Crystal & Symmetry & System & experimental value & Theory & Remark & Result \\
\hline
neodymium orthovanadate & I41/amd, No. 141 & - & - & r2SCANh & the highest polar mode's & zone-center transverse-optic mode frequency ωTO 822 cm^-1 \\
K2CeP2O8 & I41/amd, No. 141 & single point on the r2SCAN geometry & K2CeP2O8 (P21/c): band gap = 2.46 eV (optical absorption) & HSE & - & theoretical Eg 3.16 eV \\
antimony selenide iodide & Pnma, No. 62 & - & SbSeI (Pnma): highest zone-centre phonon = 207 cm⁻¹ (film, Raman) & rev-vdW-DF2 & without LO-TO splitting & highest Γ-point phonon frequency 202 cm^-1 \\
In3Ce & Pm-3m, No. 221 & - & volume = 25.80 Å³/atom (diffraction) & rev-vdW-DF2 & - & V/N 25.6 Å³ per atom \\
bismuth tellurium chloride & P63mc, No. 186 & cell and ions relaxed in r2SCAN+rVV10 & band gap = 0.77 eV (an absorption edge that doping may raise slightly, at 5 K, by infrared transmission, on thin flakes) & an optimally tuned hybrid with spin-orbit coupling & - & theoretical smallest direct band-gap energy Eg,dir 0.95 eV \\
half-Heusler NiTiSb & - & - & - & LDA & - & Ti spin moment 0.00 μB \\
Th2S3 & Pnma & - & - & RPBE & - & magnetization M 0.00 μ_B/atom \\
zirconium(III) iodide & Pmmn, No. 59 & - & a = 6.679, b = 12.594, c = 7.292 Å (293 K, diffraction, on the paper's own axes) & revTPSS & it relaxed far from the starting structure & unit-cell edge length a 6.632 Å; lattice constant b 15.611 Å; c-axis length 9.054 Å \\
In4Se3 & Pnnm & - & - & GGA-PBEsol & - & V/N 27.0 Å³ per atom \\
rock-salt CaO & Fm-3m & - & bulk modulus = 111 GPa (halite, static compression) & PET-OMAD, Reuss's bound at 300 K, on a structure that the potential relaxed and DFT didn't & - & B0 105 GPa \\
B2 cobalt monoaluminide & - & - & - & r2SCAN+D3 & in its own antiferromagnetic order & magnetization M 0.00 μ_B/atom \\
ZrCuRbS3 & Cmcm, No. 63 & single point on the r2SCAN geometry & band gap = 1.44 eV (diffuse reflectance) & CAM-B3LYP & - & theoretical Eg 4.17 eV \\
RbTiO(AsO4) & Pna21 & - & - & GGA-PBEsol & - & optical permittivity ε_opt 3.89 \\
cubic gallium monoarsenide & - & - & Debye temperature = 344 K (cubic) & HSEsol & - & θ_Debye 356 K \\
rock-salt sodium fluoride & - & - & static permittivity = 5.08 (298 K, at 5 kHz) & HSEsol & - & εs 5.0 \\
rhombohedral diantimony tritelluride & - & - & - & BLYP & it relaxed far from the starting structure; the highest of several in any direction & LO phonon frequency at Γ 145 cm^-1 \\
GdK3F6 & P21/c, No. 14 & - & - & GGA-PBEsol & the highest polar mode's & zone-center transverse-optic mode frequency ωTO 372 cm^-1 \\
V4Ba2Te3O18 & C2/c, No. 15 & - & volume = 15.09 Å³/atom (293 K, diffraction) & AM05 & - & V/N 15.5 Å³ per atom \\
C54 titanium disilicide & Fddd, No. 70 & - & formation enthalpy = -42.9 kcal/mol (298 K) & r2SCAN+D4 & - & ΔHf -0.56 eV atom⁻¹ \\
geikielite (magnesium titanium trioxide) & - & - & - & BEEF-vdW & - & stiffness matrix element C33 251 GPa; stiffness matrix element C44 74.4 GPa; stiffness matrix element C66 93.3 GPa \\
half-Heusler BiPdEr & - & - & - & r²SCAN & - & B0 91 GPa \\
rock-salt ytterbium(II) telluride & - & - & - & PBE0 & - & stiffness matrix element C33 93.1 GPa; stiffness matrix element C44 19.9 GPa; stiffness matrix element C66 19.9 GPa \\
wurtz-kesterite SnZnLi2Se4 & - & - & - & optB88-vdW & - & ΔHf -0.84 eV atom⁻¹ \\
spinel cadmium dichromium tetraoxide & Fd-3m, No. 227 & - & volume = 11.34 Å³/atom (diffraction) & vdW-DF-cx & - & V/N 11.3 Å³ per atom \\
rock-salt lead monoselenide & - & - & bulk modulus = 54 GPa (cubic, from single-crystal elastic constants) & GGA-PBEsol & - & B0 54 GPa \\
hcp zirconium & - & - & bulk modulus = 89.8 GPa (hcp, polycrystal, 298 K) & optB86b-vdW & - & B0 98 GPa \\
V2CAs & P63/mmc & - & - & rev-vdW-DF2 & - & ΔHf -0.59 eV atom⁻¹ \\
rock-salt CsF & Fm-3m & - & shear modulus = 9.61 GPa (NaCl structure, polycrystal, 298 K, Voigt-Reuss-Hill average of single-crystal constants, from single-crystal elastic constants), Young's modulus = 25.41 GPa (NaCl structure, polycrystal, 298 K, Voigt-Reuss-Hill average of single-crystal constants, from single-crystal elastic constants), Poisson's ratio = 0.318 (Voigt-Reuss-Hill average of Haussühl's measured elastic constants), C11 = 50.8 GPa (300 K), C12 = 13.8 GPa (NaCl structure) & vdW-DF-cx & - & isotropic shear modulus 10.7 GPa; Young's modulus (isotropic average) 27.7 GPa; effective isotropic Poisson ratio 0.300; stiffness matrix element C11 48.4 GPa; stiffness matrix element C12 10.4 GPa; stiffness matrix element C13 10.4 GPa \\
perovskite calcium metastannate & - & - & - & vdW-DF3-opt2 & - & ΔHf -2.46 eV atom⁻¹ \\
Nd2Ti2O7 & P21 & on the r2SCAN+rVV10 structure & - & r²SCAN & - & optical permittivity ε_opt 5.11 \\
zinc-blende indium monoarsenide & F-43m, No. 216 & - & formation enthalpy = -58.6 kJ/mol (298 K) & r2SCAN+D4 & - & ΔHf -0.38 eV atom⁻¹ \\
gadolinium scandium oxide & Pnma, No. 62 & - & a = 5.742, b = 7.926, c = 5.482 Å (diffraction, on the paper's own axes) & GGA-PBE & - & c-axis length 5.510 Å \\